{"formula": "Na4LiPa3Te8 (sodium lithium protactinium telluride)", "sg": "R-3m", "xc": "r2SCAN+rVV10", "volume [Å³/atom]": 31.3}
{"formula": "VNi14Ga intermetallic", "sg": "P4/mmm", "xc": "r²SCAN", "volume [Å³/atom]": 10.8}
{"formula": "CrMnAl intermetallic", "sg": "P3m1", "xc": "r²SCAN", "volume [Å³/atom]": 14.1}
{"formula": "Li4Ba3Sb4 (lithium barium antimonide)", "sg": "Immm", "xc": "r2SCAN+rVV10", "volume [Å³/atom]": 28.6}
{"formula": "Ca2AgSb (calcium silver antimonide)", "sg": "P4/mmm", "xc": "r2SCAN+rVV10", "volume [Å³/atom]": 26.1}
{"formula": "FeRhIr2 intermetallic", "sg": "Pmm2", "xc": "r²SCAN", "volume [Å³/atom]": 13.7}
{"formula": "Nb3VRu4 intermetallic", "sg": "P4/mmm", "xc": "r²SCAN", "volume [Å³/atom]": 15.2}
{"formula": "HfFe5", "sg": "F-43m", "xc": "r²SCAN", "volume [Å³/atom]": 13.3}
{"formula": "MgAgAs", "sg": "Pnma", "xc": "r²SCAN", "volume [Å³/atom]": 19.0, "lab value": "MgAgAs (F-43m): volume 20.25 Å³/atom (diffraction)"}
{"formula": "CaMg2Al intermetallic", "sg": "Cmcm", "xc": "r²SCAN", "volume [Å³/atom]": 25.2}
{"formula": "Ba8Ag2Ga intermetallic", "sg": "Cm", "xc": "r²SCAN", "volume [Å³/atom]": 49.9}
{"formula": "AcPaHfS6 (actinium protactinium hafnium sulfide)", "sg": "P-31c", "xc": "r2SCAN+rVV10", "volume [Å³/atom]": 27.1}